Calculated properties

ScSiSe3 [R-3, no. 148] by LDA+SOC => hole mass (harmonic mean over directions) 0.431 m_e
V3ZnCu [I4mm, no. 107] by r²SCAN+SOC => volume 13 Å³ per atom
MoSiGe [P3212, no. 153], at 3 GPa by DFT (r2SCAN) (remark: without LO-TO splitting) => highest zone-center phonon frequency 364 cm⁻¹
CaPd2GeSi [I4mm, no. 107] by DFT-PBEsol => density of states within about 0.2 eV of the Fermi level 0.519 states/eV per atom, shear modulus (Hill average) 36.29 GPa, Young's modulus (Hill average) 97.85 GPa, elastic constant C11 153.9 GPa, elastic constant C12 62.10 GPa, elastic constant C13 93.85 GPa
ordered Au2Te0.5Se2.5 [I4/m, no. 87] by DFT-PBEsol => formation energy 0.0 eV per atom
Pd2Cu3In [P-62m, no. 189], on the lattice of Au2Cu3In by DFT-PBEsol => calculated band gap 0.0 eV
Ca3WO6 [C2/m, no. 12], -1.5% uniaxial strain along [100] by DFT (r2SCAN) => volume 13 Å³ per atom [measured: unstrained Ca3WO6 (P21/c): volume = 12.91 Å³/atom (diffraction)]
ordered MgSe0.25Te0.75 [R3m, no. 160], -0.8% biaxial strain in the (0001) plane by DSH => calculated band gap 3.5 eV